Simulation summary

Within DD-RSH-CAM, naphthalene (C10H8) (at 1.5 GPa) is found to have a calculated min. direct gap of 5.199 eV. Experiment gives C10H8 (P21/c) at ambient pressure an optical gap of 3.9 eV (lowest singlet exciton).

Within N12, Sc3Sn2N4 [R-3m] is found to have an electronic DOS in a window of about ±0.2 eV centered on the Fermi energy of 0.289 states/eV per atom.

1T-palladium diselenide (uniaxially strained by +2% along [1-100], zero transverse strain) was studied in DFT-PBEsol, where its electronic DOS in a window of about ±0.2 eV centered on the Fermi energy equals 0.407 states/eV per atom, its mean Fermi speed equals 5.654 10⁵ m/s, its strain energy equals 2.868 meV per atom and its uniaxial stress (+ tensile, − compressive) equals 2.820 GPa.

Within DFT-r2SCAN, Ag2MnSe4Si [I-4, tetragonal] (using the Na2MnSiSe4 cell parameters) is found to have a net spin moment of 0.0 μB per atom.

ordered In0.5Ga0.5P0.75As0.25 [Pm, monoclinic] (under biaxial strain of +1.5% in the (001) plane) was studied in GW (G0W0 from PBE), where its calculated band gap equals 0.7 eV.

Ca4Hf3O11Ti [Pm, monoclinic] was studied in MACE-MPA-0 (machine-learned potential), where its volume equals 14 Å3/atom.

Within WC, GeLaN2O2Sc [P3m1, trigonal] is found to have a volume of 16 Å3/atom.

tantalum disulphide [R3m, rhombohedral] (at 6 GPa) was studied in DFT (LDA), where its volume equals 17 Å3/atom. When TaS2 (Fmm2) at ambient pressure is measured, the volume is 35.06 Å³/atom (diffraction).